We ran SCAN on a two-dimensional crystal of NiCl2 and found that its maximum site-projected spin moment is 1.574 μB. When rhombohedral BaTiO3 (uniaxial strain ∥ [0001]: -1%) is calculated with GGA-PBE, the theoretical bandgap energy is 2.5 eV. Experimentally, unstrained BaTiO3 (P4mm) has a band gap of 3.2 eV. We ran WC on Co2GeSi (P21, no. 4) (under +2.25% shear between [010] and [001]) and found that its theoretical bandgap energy is 0.0 eV. We ran MACE-MPA-0 (machine-learned potential) on LaNiGa2 (Cmmm, no. 65) (ε_biax = +2.25% in the (001) plane) and found that its total energy per atom referenced to zero strain is 9.786 meV per atom and its half-trace of the in-plane stress tensor (compression negative) is 3.306 GPa. When GaScO3 (R-3, no. 148) is calculated with SevenNet-0 (machine-learned potential), the formation energy per atom is -2.7 eV per atom. When MnVAs2 (P-3m1) is calculated with PET-OMat-S (machine-learned potential), the formation energy per atom is -0.3 eV per atom. When Ca2AuAgSb4 (P-4m2, no. 115) is calculated with GGA-PBEsol, the average volume per atom is 24 Å³ per atom. We ran PBE+U on Na2CuCrF6 (Pnnm) and found that its average volume per atom is 14 Å³ per atom. We ran MACE-MPA-0 (machine-learned potential) on Y2Ga2AlN5 (R-3m, no. 166) and found that its softest optical mode frequency at q = 0 (negative if unstable) is -154.1 cm⁻¹. When Li5PH2 (P4/mmm, no. 123) is calculated with PBE+D3(BJ), the formation energy per atom is -0.5 eV per atom. We ran optB88-vdW on WO2 (Fm-3m, no. 225) (at 6 GPa) and found that its theoretical bandgap energy is 0.0 eV. We ran WC on GaAlO3 (Cm, no. 8) and found that its harmonic mean of the directional hole effective masses is 3.374 mₑ.